First-principles data

DFT-LDA run on ordered Hf0.5Zr0.5VSiGe (#25), (2,2) superlattice finished: volume = 15.6 Å³/atom
GGA-PBEsol run on Ni2Pt4CoFe (#47), (1,1) superlattice finished: volume = 13.0 Å³/atom
PET-MAD-S 1.6 (machine-learned potential) run on hcp Cd (P63/mmc) finished: volume = 22.3 Å³/atom; vs experiment: volume 21.59 Å³/atom (diffraction)
PET-OMat-S (machine-learned potential) run on aluminum vanadate (#186) finished: volume = 21.8 Å³/atom
GGA-PBEsol run on cubic strontium titanate finished: volume = 11.9 Å³/atom; vs experiment: volume 11.91 Å³/atom (diffraction)
PBE+D3(BJ) run on MoVS2TeSe (P3m1), 1 + 1 superlattice finished: volume = 18.9 Å³/atom
CHGNet 0.3.0 (machine-learned potential) run on ordered Mg0.5Zn0.5O (#156), (4,4) superlattice finished: volume = 12.4 Å³/atom
vdW-DF-C09 run on WVSe2Te2 (P3m1) finished: volume = 22.4 Å³/atom
PET-MAD-S 1.6+D3(BJ) (machine-learned potential) run on ordered LiTa0.5Nb0.5O3 (#146), (2,2) superlattice finished: volume = 10.3 Å³/atom
PET-OMAD-S (machine-learned potential) run on Ti2Hf2CN (#3), (2,2) superlattice finished: volume = 14.3 Å³/atom
MACE-MPA-0 (machine-learned potential) run on In2NAs (#115) finished: volume = 21.8 Å³/atom
EAM (force field) run on platinum (#139) finished: volume = 15.6 Å³/atom; vs experiment: Pt (Fm-3m): volume 15.09 Å³/atom (diffraction)
GGA-PBEsol run on HfNb2TiSi8 (Amm2) finished: volume = 14.8 Å³/atom
DFT-LDA run on ditungsten nitride (#166) finished: volume = 11.7 Å³/atom
PET-OMAD-S (machine-learned potential) run on Ga4N2AsP (#6), (1,1) superlattice finished: volume = 15.7 Å³/atom
GGA-PBEsol run on ordered Zn0.25Cd0.25Hg0.5S (#156), (1,1) superlattice finished: volume = 23.7 Å³/atom
MACE-MPA-0 (machine-learned potential) run on ordered ScTa0.5Nb0.5O4 (#2), (2,2) superlattice finished: volume = 12.0 Å³/atom
PET-OMat-S (machine-learned potential) run on ordered NiSe0.5S0.5 (#160), (2,2) superlattice finished: volume = 14.9 Å³/atom
MACE-MPA-0 (machine-learned potential) run on La2MgO4 (#139) finished: volume = 13.8 Å³/atom
SevenNet-l3i5 (machine-learned potential) run on Au3RbPBr (#156) finished: volume = 31.6 Å³/atom
r²SCAN run on BiAg2Li4Sb (#115), (3,3) superlattice finished: volume = 18.7 Å³/atom
GGA-PBE run on chalcopyrite copper gallium diselenide finished: volume = 22.6 Å³/atom; vs experiment: volume 21.76 Å³/atom (293 K, diffraction)
GGA-PBEsol run on SnAgNi2 (#225) finished: volume = 14.1 Å³/atom
PET-OMat-S (machine-learned potential) run on Sn2CoCuMn2 (#187) finished: volume = 15.4 Å³/atom
PET-OMat-S+D3(BJ) (machine-learned potential) run on Mo2S3Se (P3m1) finished: volume = 18.0 Å³/atom
PET-OMAD-S (machine-learned potential) run on In6AsPSb4 (#156), (2,2) superlattice finished: volume = 31.9 Å³/atom
r²SCAN+rVV10 run on NbHfCN (#156) finished: volume = 11.4 Å³/atom
PET-MAD-S 1.6 (machine-learned potential) run on rock-salt CdS (Fm-3m) finished: volume = 20.2 Å³/atom; vs experiment: CdS (F-43m): volume 24.81 Å³/atom (diffraction)
MACE-MPA-0 (machine-learned potential) run on PtPdAs4 (#2), (1,1) superlattice finished: volume = 20.4 Å³/atom
PET-OMat-S (machine-learned potential) run on Ca2N (R-3m) finished: volume = 23.8 Å³/atom; vs experiment: volume 24.02 Å³/atom (298 K, diffraction)
SevenNet-0 (machine-learned potential) run on Ni2PdPt3Fe2 (#25) finished: volume = 13.6 Å³/atom
r²SCAN run on ordered TaGe0.25Si1.75 (#44) finished: volume = 14.7 Å³/atom